Simulation summary

Q: What does r2SCAN+rVV10 give for CsAl3F10 [Immm]?
A: The energy of formation is -3.8 eV per atom.

Task: estimate the r2SCAN+rVV10 result for RhSbO4 [I4_1md].
Answer: energy of formation -1.4 eV per atom

Q: What does r2SCAN+D4 give for P4NH3 [Cm]?
A: The energy of formation is -0.1 eV per atom.

Task: estimate the DFT-PBE result for LaFe2Co3 [P6/mmm].
Answer: largest atomic moment 2.57 μB, magnetisation 1.16 T, size of the spin polarisation at Fermi level 48 % and lead of parallel spins over the best other order 77 meV per magnetic atom

Q: What does r2SCAN+U give for FeCl3 [C2/m]?
A: The volume is 31 Å³ per atom.
Measurements on FeCl3 (R-3) find a volume of 23.12 Å³/atom (diffraction).

Q: What does r2SCAN+rVV10 give for BaRa3Ge2 [P2_1/m]?
A: The volume is 41 Å³ per atom.

Q: What does r2SCAN+rVV10 give for Zr2LuTlS6 [P6_3/mcm]?
A: The theoretical band gap is 1.5 eV.

Q: What does RPBE against the same mixture give for PdSr2Ge2O7 [C2/c] (compare: mixture)?
A: The energy in RPBE above the mixture of its competing phases is 29 meV per atom.